Within r2SCAN, orthorhombic Co2GeS4 (space group Pnma) is found to have a formation energy of -0.41 eV per atom.

orthorhombic Co3In3P4 (space group Pmn2_1) was studied in r2SCAN+rVV10, where its formation energy equals -0.34 eV per atom.

Nb2V6BeB4 (space group I4/mcm) was studied in r2SCAN, where its formation energy equals -0.57 eV per atom.

B6As (space group Pmna) was studied in HSE06, where its calculated band gap equals 1.70 eV. As measured, B6As (R-3m) has a band gap of 3.47 eV.

orthorhombic Y3B (space group Pnma) was studied in r2SCAN, where its volume equals 25.3 Å³ per atom.

Within r2SCAN+rVV10, rhombohedral SnNb2Se4 (space group R-3m) (ISPIN = 1) is found to have a formation energy of -0.87 eV per atom.

Within r2SCAN, monoclinic Mn3Pt2Se8 (space group C2/m) is found to have a formation energy of -0.62 eV per atom.

A (010)-oriented surface of orthorhombic cesium germanium iodide (space group P2_12_12_1) was studied in r2SCAN, where its surface energy equals 0.09 J/m².

Within HSE06, Cu10W8O29 (space group Fmm2) is found to have a magnetic moment of 0.00 μB per atom.

cubic Co4Ni (space group P2_13) was studied in r2SCAN, where its magnetic moment equals 1.63 μB per atom.

Within r2SCAN+rVV10, a (201)-oriented surface of tetragonal CsMoO3F (space group P-42_1m) is found to have an ionization energy of 7.25 eV.

Within r2SCAN+U, tetragonal Ti3Ru2O10 (space group P4_2/mnm) is found to have a density of 5.32 g/cm³.

Cs4KS5 (space group Cm) was studied in r2SCAN, where its magnetic moment equals 0.00 μB per atom.

tetragonal CrWF7 (space group P4_2/mmc) was studied in r2SCAN+U+rVV10, where its largest atomic moment equals 2.41 μB, its magnetisation equals 0.00 T and its lead of parallel spins over the best other order equals -11 meV per magnetic atom.

monoclinic Ti2GeO2 (space group C2/m) was studied in r2SCAN (remark: the magnetic order is undecided), where its magnetic moment equals 0.00 μB per atom.

Within r2SCAN+U, LiV2O4 spinel is found to have a density of 4.11 g/cm³, an energy above competing phases of 25 meV/atom and a states at Fermi level of 0.07 per eV per atom.

Within r2SCAN+U, LiFeP2O7 (space group P1) is found to have a calculated least direct gap of 2.22 eV. In experiments on LiFeP2O7 (P21), the optical gap is 2.58 eV (single crystal, absorption edge in optical transmission).

rhombohedral Zn7Fe2O10 (space group R3m) was studied in r2SCAN+U, where its density equals 5.53 g/cm³ and its energy above competing phases equals 29 meV/atom.

monoclinic Mg7Al22O40 (space group Cm) was studied in r2SCAN, where its magnetic moment equals 0.00 μB per atom.

triclinic AlBSF4 (space group P-1) was studied in r2SCAN+rVV10, where its density equals 2.39 g/cm³, its energy above competing phases equals 41 meV/atom and its cohesive energy equals 5.27 eV/atom.

orthorhombic Sr3Al5P (space group Pmmn) was studied in r2SCAN, where its density equals 3.17 g/cm³, its energy above competing phases equals 96 meV/atom, its cohesive energy equals 3.42 eV/atom and its states at Fermi level equals 0.38 per eV per atom.

Within r2SCAN, orthorhombic BaMo2O6 (space group P2_12_12_1) is found to have a volume of 13.9 Å³ per atom.

monoclinic BiAuO(SO4) (space group P2_1/c) was studied in r2SCAN+rVV10, where its density equals 7.56 g/cm³, its energy above competing phases equals 67 meV/atom and its cohesive energy equals 4.16 eV/atom.

Within r2SCAN, CoGaGe2 (space group P-3m1) is found to have a magnetic moment of 0.00 μB per atom.

Within r2SCAN, monoclinic CaAs2Se4 (space group P2_1/c) is found to have a formation energy of -0.73 eV per atom.

orthorhombic Mg2IrO4 (space group Cmmm) was studied in r2SCAN, where its density equals 6.53 g/cm³, its energy above competing phases equals 118 meV/atom and its cohesive energy equals 5.12 eV/atom.

rhombohedral CoAlO3 (space group R3c) was studied in r2SCAN, where its bulk modulus equals 265 GPa.

Co4Ge (space group I4/m) was studied in a learned potential, where its height above the crystal of the lowest other structure that a search finds, as a learned potential, and not DFT, relaxes both equals -50 meV per atom.

Within r2SCAN+U, triclinic Co8(AsPO7)(P2O7)3 (space group P1) is found to have a density of 4.08 g/cm³ and an energy above competing phases of 8 meV/atom.

Within r2SCAN+rVV10, Pd5Te4 (space group C2/m) is found to have a density of 8.81 g/cm³, an energy above competing phases of 134 meV/atom, a cohesive energy of 3.83 eV/atom and a states at Fermi level of 0.45 per eV per atom.

Within r2SCAN+U, rhombohedral Lu2CuFeO5 (space group R3m) is found to have a formation energy of -2.73 eV per atom.

Within r2SCAN+rVV10, NiAs-type chromium monotelluride (space group P6_3/mmc) is found to have a formation energy of -0.36 eV per atom.